CaC2 (I4/mmm): theory against experiment

Bulk modulus: calculated: MACE-MPA-0 (machine-learned potential) 64.76 GPa | measured: 62 GPa (CaC2-I, tetragonal, powder, in situ high-pressure XRD)
Density: calculated: r2SCAN+rVV10 2.26 g/cm³; PBEsol 2.293 g/cm³; r2SCAN 2.23 g/cm³ | measured: 2.22 g/cm³ (tetragonal, 298 K); 2.2 g/cm³ (298 K); 2.222 g/cm³ (given as relative density)
Formation energy: calculated: PBE 0.013 eV/atom; HSE06 -0.014 eV/atom; r2SCANh -0.141 eV/atom; vdW-DF3-opt2 -0.073 eV/atom; revPBE 0.005 eV/atom; rVV10 -0.12 eV/atom; optB86b-vdW -0.088 eV/atom; LDA 0.08 eV/atom; PBEsol 0.067 eV/atom; PBE0 -0.033 eV/atom; r2SCAN0 -0.143 eV/atom; r2SCAN -0.139 eV/atom; LAK -0.116 eV/atom; PET-MAD-S 1.6 (machine-learned potential) -0.192 eV/atom | measured: -62.7 kJ/mol, or -0.217 eV/atom (formation enthalpy, 298 K)
Lattice constant a: calculated: rVV10 3.87 Å; AM05 3.841 Å; HSE06 3.878 Å; PBE0 3.878 Å; r2SCAN+D3 3.842 Å; revPBE+D3 3.843 Å; LDA 3.758 Å; rev-vdW-DF2 3.84 Å; PBEsol 3.82 Å; PBE 3.888 Å; MS2 3.864 Å; r2SCAN 3.866 Å; r2SCAN-L 3.842 Å; optB86b-vdW 3.835 Å | measured: 3.88 Å (CaC2 I, tI6)
Lattice constant c: calculated: optB88-vdW 6.37 Å; AM05 6.35 Å; LDA 6.277 Å; SCAN 6.378 Å; r2SCAN 6.393 Å; PBE 6.387 Å; PBEsol 6.338 Å; B3LYP 6.4 Å; PBE0 6.384 Å; BLYP 6.418 Å; revPBE+D3 6.361 Å; LAK 6.413 Å; vdW-DF-cx 6.361 Å; HSE06 6.38 Å | measured: 6.38 Å (CaC2 type, tetragonal)
Highest zone-center phonon (calculated without LO-TO splitting): calculated: PBEsol 1862 cm⁻¹; r2SCAN 1910 cm⁻¹; PET-OMAD-S (machine-learned potential) 1856 cm⁻¹ | measured: 1858 cm⁻¹ (Raman)